First-principles data

We ran HSE06 on NaVCl6 (C2/c) and found that its computed minimum direct energy gap is 1.83 eV.

We ran HSE06 on Sn2Ta2O9 (No. 15) and found that its computed minimum direct energy gap is 4.31 eV and its computed band gap with SOC is 4.31 eV.

We ran HSE06 on Rb12Th6Se19 (No. 1) and found that its computed minimum direct energy gap is 3.18 eV and its computed band gap with SOC is 3.08 eV.

We ran HSE06 on titania-II (No. 60) and found that its computed minimum direct energy gap is 4.27 eV. As measured, TiO2 (anatase, I41/amd) has a smallest direct gap of 3.5 eV.

We ran HSE06 on ordered Be2Al2CSe1.5S1.5 (No. 25) and found that its computed minimum direct energy gap is 2.82 eV.

When LaNdRhIrO6 (No. 146) is calculated with HSE06 (remark: 4f levels left out), the computed minimum direct energy gap is 2.44 eV.

When NaSiN (No. 160) is calculated with HSE06+D3, the computed minimum direct energy gap is 2.61 eV, the density ρ is 2.99 g cm⁻³ and the energy relative to competing phases is 274 meV atom⁻¹.

We ran HSE06 on PbC2NH8I2Br (No. 1) and found that its computed minimum direct energy gap is 2.35 eV.

When IrTe3 (P21/c) is calculated with r2SCAN+rVV10, the computed minimum direct energy gap is 0.33 eV.

We ran HSE06+D3 on MgAl3NOF12 (No. 8) and found that its computed minimum direct energy gap is 4.49 eV, its density ρ is 2.56 g cm⁻³ and its energy relative to competing phases is 4 meV atom⁻¹.

We ran HSE06 on Ba2Pd(PO4)2 (C2/m) and found that its computed minimum direct energy gap is 3.60 eV and its computed band gap with SOC is 3.60 eV.

We ran HSE06 on NaHg2InTe4 (No. 82) and found that its computed minimum direct energy gap is 0.88 eV.

When AsP7 (No. 1) is calculated with HSE06, the computed minimum direct energy gap is 1.53 eV and the density ρ is 3.06 g cm⁻³.

When Cs6Lu8O12(O2)3 (P-1) is calculated with r2SCAN0, the computed minimum direct energy gap is 4.26 eV, the density ρ is 7.10 g cm⁻³ and the energy relative to competing phases is 71 meV atom⁻¹.

When Na3AgCu4O8 (C2/m) is calculated with r2SCAN+U, the computed minimum direct energy gap is 0.50 eV.

We ran HSE06 on GeSiB2As4O13 (No. 1) and found that its computed minimum direct energy gap is 5.84 eV, its computed band gap with SOC is 5.81 eV, its density ρ is 2.55 g cm⁻³ and its energy relative to competing phases is 36 meV atom⁻¹.

We ran HSE06 on scheelite-type LuVO4 (I41/a) and found that its computed minimum direct energy gap is 4.18 eV. In the lab, LuVO4 (I41/amd) shows a band gap of 3.76 eV (optical absorption).

When Hg3VO4 (No. 147) is calculated with r2SCAN+U, the computed minimum direct energy gap is 3.25 eV and the computed band gap with SOC is 3.24 eV.

We ran HSE06 on indium monoxide (InO) (No. 61) and found that its computed minimum direct energy gap is 1.82 eV and its computed band gap with SOC is 1.82 eV.

We ran HSE06 on Hf2(BO4)(PO4) (No. 119) and found that its computed minimum direct energy gap is 6.29 eV and its computed band gap with SOC is 5.80 eV.

When zinc-blende MgSe (F-43m) is calculated with HSE06, the computed minimum direct energy gap is 3.62 eV and the computed band gap with SOC is 3.49 eV. As measured, it has a band gap of 4.0 eV (zincblende) and a band gap of 4.05 eV (zinc blende, 300 K).

When ordered KIn0.5Ga0.5Sn2 (No. 9) is calculated with HSE06, the computed minimum direct energy gap is 1.19 eV.

When CH2B3N3 (Pmm2) is calculated with r2SCAN+rVV10, the computed minimum direct energy gap is 5.23 eV.

We ran HSE06 on Se2S (No. 13) and found that its computed minimum direct energy gap is 1.75 eV.

When Cd2PI (P41212) is calculated with HSE06, the computed minimum direct energy gap is 2.13 eV and the computed band gap with SOC is 2.05 eV.

We ran HSE06 on germania (GeO2) (No. 162) and found that its computed minimum direct energy gap is 3.13 eV. In the lab, GeO2 (rutile, P42/mnm) shows a band gap of 4.68 eV.

When Zn10Si9As16Te4 (No. 82) is calculated with r2SCANh, the computed minimum direct energy gap is 1.96 eV, the computed band gap with SOC is 1.79 eV, the density ρ is 4.92 g cm⁻³ and the energy relative to competing phases is 31 meV atom⁻¹.

We ran HSE06 on RbBaYSe3 (C2/m) and found that its computed minimum direct energy gap is 3.07 eV.

When Al4SnSb2Se (I-42m) is calculated with HSE06, the computed minimum direct energy gap is 1.55 eV.

When chalcopyrite MgSiP2 (I-42d) is calculated with HSE06, the computed minimum direct energy gap is 1.96 eV. Experiment gives MgSiP2 (I-42d) a band gap of 2.34 eV (chalcopyrite, UV-vis-NIR transmittance).

When Sc2HfS5 (C2/m) is calculated with HSE06, the computed minimum direct energy gap is 2.20 eV.

When Ti6Ga2O (No. 225) is calculated with HSE06, the computed minimum direct energy gap is 0.37 eV and the computed band gap with SOC is 0.31 eV.